Crystal & Space group & Case & Functional & Remark & Result & expt. \\
\hline
Ag1 Al1 Zr1 & P-6m2, No. 187 & +1.5% axial strain along [0001] at fixed cross-section & MACE-MPA-0 (machine-learned potential) & - & E$_{strained}$ − E$_{unstrained}$ 1.520 meV atom⁻¹; σ (uniaxial, tension positive) 1.698 GPa & - \\
Mg2Sn2P3Sb & C2 & - & HSE06 & - & mean separation ⟨d⟩ between magnesium and its 4 closest neighbors 2.618 Å & - \\
W3Ru & Immm & - & r2SCAN+rVV10 & doubtful: it includes the strain energy of another functional's geometry & enthalpy of formation 0.16 eV atom⁻¹ & - \\
aluminium nitride & R3m, No. 160 & at 7.5 GPa & PET-MAD-S 1.6 (machine-learned potential) & - & volume per atom 10.1 Å³ per atom & AlN (P63mc) at ambient pressure: volume = 10.43 Å³/atom (diffraction) \\